Simulation summary

| Crystal | Symmetry | Theory | Remark | Result |
|---|---|---|---|---|
| HfZrNiP | P21/m | r2SCAN | −1.85 eV on another face | r²SCAN ΔE$_{ads}$(F) -2.279 eV |
| Dy$_{3}$BiO$_{3}$(100) surface | No. 12 | band alignment in G0W0 (on r²SCAN's bands) | about 0.6 eV less on a face of like energy; 4f levels left out | CBO vs Si (G0W0, most stable face) 2.37 eV |
| Na$_{3}$GdI$_{2}$Br$_{4}$ | No. 5 | an estimate of Ce³⁺'s light (r²SCAN+U ΔSCF and a learned potential's force constants, scaled to measurement) | - | predicted energy of the 5d–4f luminescence of Ce³⁺ 3.31 eV |
| V$_{72}$SnGe$_{23}$N$_{24}$ | No. 42 | r2SCAN | the magnetic order is undecided | magnetization M 0.0 μB per atom |